{"compound": "CoAs₂O₆(112̄0) surface", "space_group": "P3̄1m", "system": "7.2 Å thick film", "method": "r2SCAN", "remark": "not the ground state", "calculated band gap Eg [eV]": 1.12}
{"compound": "In₂Ga₂AlAs₅(100) surface", "space_group": "I4̄m2", "system": "6.2 Å thick film", "method": "LDA", "calculated band gap Eg [eV]": 0.22}
{"compound": "L12 Ni₃Al(311) surface", "system": "5.3 Å thick film", "method": "LDA", "calculated band gap Eg [eV]": 0.00, "measured": "bulk Ni3Al (Cu3Au type, Pm-3m): band gap 0 eV (a metal, no gap)"}
{"compound": "Hf2TiS5Se", "space_group": "Cm", "system": "sheet, 3 layers", "method": "HSE06+D3", "calculated band gap Eg [eV]": 1.23}
{"compound": "Hf4CuP", "space_group": "P4/mcc", "system": "(101) surface, 4.0 Å film", "method": "BEEF-vdW", "calculated band gap Eg [eV]": 0.00}
{"compound": "C54 TiSi₂(110) surface", "space_group": "Fddd", "system": "8.2 Å thick film", "method": "rMS-RPBEl", "calculated band gap Eg [eV]": 0.00, "measured": "bulk TiSi2 (Fddd): band gap 0 eV (a metal, no gap)"}
{"compound": "Li₃Lu₃Se₅S", "space_group": "Cm", "method": "HSE06", "calculated band gap Eg [eV]": 2.55}
{"compound": "CaMgSb₂(100) surface", "space_group": "Pmmn", "system": "4.4 Å thick film", "method": "HISS", "calculated band gap Eg [eV]": 1.07}